First-principles data

HSE06 run on K8Sr2W4ReO20(AsO4) in P1 finished: V/N = 19.9 A^3/atom
r²SCAN run on B17Ba2CNa in P4mm finished: V/N = 10.6 A^3/atom
PET-MAD, harmonic, on a structure that the potential relaxed and DFT didn't run on Bi2CsNa2Y in Pbcm finished: minimum optical mode frequency at Γ from a machine-learning force field (MLFF, imaginary modes negative) = 21 1/cm, maximum phonon frequency at Γ from a machine-learned interatomic potential (no NAC) = 193 1/cm, minimum phonon frequency over cell-doubling q-points with a machine-learned interatomic potential (negative values denote imaginary frequencies) = 11 1/cm, MLIP minimum phonon frequency ω_min (negative if imaginary, otherwise 0) = 0 1/cm, highest phonon frequency from a machine-learned interatomic potential = 193 1/cm, ⟨ωph⟩ (ML potential) = 97 1/cm
HSE06 run on CsCuFe2SSe3 in Pc finished: calculated band gap Eg = 1.60 eV
r²SCAN run on Au2Ga2O4Si in P1 finished: E_f = -1.75 eV/atom
r²SCAN run on CuH6RaRh in R3m finished: E_f = -0.30 eV/atom
r2SCAN+DMFT at 600 K with a fixed double counting run on CoFe6IrPt in P-3m1, double counting: fixed, bands: r2scan, kelvin: 600 finished: proportion of states on the magnetic ions at the poorer edge of the DMFT band gap, defined as 0 if the gap is absent or set by a broad band = 0.00 %, mean persistent Fe moment (DMFT) = 2.34 μB
r²SCAN run on W2NiCu in P1 finished: ρ_calc = 15.14 g/cm³, E_compound − E_competing phases = 57 meV per atom, E_coh = 6.09 eV/atom, total density of states (TDOS) at EF = 0.57 per eV per atom
r²SCAN run on BeFeMn2 in Imm2 finished: incompressibility = 102 GPa
r²SCAN run on WMo3N8 in P-6m2 finished: E_f = -0.40 eV/atom
r²SCAN run on CuGaMn2 in I4/mmm finished: μ₀M (noncollinearity allowed) = 1.00 T, stabilization energy of the lowest collinear or noncollinear state relative to the ferromagnet = 72 meV per magnetic atom
HSE06 run on Au3Cs4CuGe4S16 in Cmmm finished: calculated direct band gap = 1.98 eV, bandgap calculated with spin–orbit coupling (SOC) = 1.89 eV
r2SCAN+U run on FeGaMo2Ni2O8 in Pmma finished: net magnetic moment μ = 0.00 μB per atom
r²SCAN run on Hf2Mn5Mo3Zr2 in P-6m2 finished: ρ_calc = 8.98 g/cm³, E_compound − E_competing phases = 21 meV per atom, E_coh = 4.91 eV/atom, total density of states (TDOS) at EF = 0.83 per eV per atom
r2SCAN+rVV10 run on Co3S5Ti in C2/m finished: V/N = 15.0 A^3/atom
HSEsol run on Cs2Sb4Te9Zn2 in C2/m finished: calculated direct band gap = 1.04 eV, bandgap calculated with spin–orbit coupling (SOC) = 0.85 eV, ρ_calc = 5.58 g/cm³, E_compound − E_competing phases = 33 meV per atom
r²SCAN run on N5ScZr3 in P-1 finished: E_compound − E_competing phases = 15 meV per atom
r²SCAN run on SrScRhS4 in P21/c finished: net magnetic moment μ = 0.00 μB per atom
r²SCAN run on BaO5SnTi in R3m, spin polarisation off finished: V/N = 12.7 A^3/atom
r²SCAN run on Sb2SnV3 in P21/m finished: V/N = 21.1 A^3/atom
r2SCAN+rVV10 run on YSnVS5 in Pbam finished: V/N = 21.0 A^3/atom
r²SCAN run on B2BeO4 in R-3 finished: V/N = 7.1 A^3/atom
r2SCAN+U run on Mn2O5Y2 in P-3m1 finished: net magnetic moment μ = 0.00 μB per atom
r2SCAN+U run on tetragonal CuO4Rh2 finished: max. atomic moment = 0.43 μB, saturation magnetization = 0.15 T, magnitude of the spin polarization at the Fermi level = 93 %, ferromagnetic stabilization energy relative to the lowest competing magnetic order = 6 meV per magnetic atom; vs experiment: ordered moment = 0.56 μB (for Cu, reduced by quantum fluctuations, at 4 K, by neutron diffraction, on a powder)